Calculated properties

1. Al4 N3 P1 in Pm, neutral phosphorus on the aluminum site (PAl) (site 2 of 4), 32-atom cell: DFT-HSE06 calculated max. energy gap near E_F 1.815 eV, calculated electronic gap between occupied and empty levels 1.815 eV
2. As3 Fe3 Ta1 Ti2 in Amm2: PET-OMat-S (machine-learned potential) transverse acoustic velocity v_T in polycrystalline form 2.732 km s⁻¹, elastic Debye temperature θ_D 380.2 K
3. Ba1 Hg1 S4 Sn1 in Ama2: optB88-vdW calculated max. energy gap near E_F 1.847 eV, calculated electronic gap between occupied and empty levels 1.847 eV; vs experiment: band gap 2.77 eV (powder)
4. Ge1 N1 Ti3 in Cmcm, neutral vacancy on the nitrogen sublattice (VN), 30-atom cell, from the pure elements: DFT-HSE06 (remark: doubtful: it includes the strain energy of another functional's geometry) formation energy 4.47 eV
5. ordered Y3Au2Al0.5Ga0.5 in I4/mmm: mBEEF cell volume per atom 23.1 Å³/atom
6. Cu2 Pd1 Y3 in P4/mmm: DFT-PBEsol DOS within ~0.4 eV of E_F 0.734 states/eV per atom
7. RbGaF3 in P-1: DFT-PBEsol elastic Debye temperature θ_D 195.7 K
8. CaMgAg5 in I-4m2, Cd substituting for Mg, 1 in 4: r2SCAN-L DOS within ~0.4 eV of E_F 0.359 states/eV per atom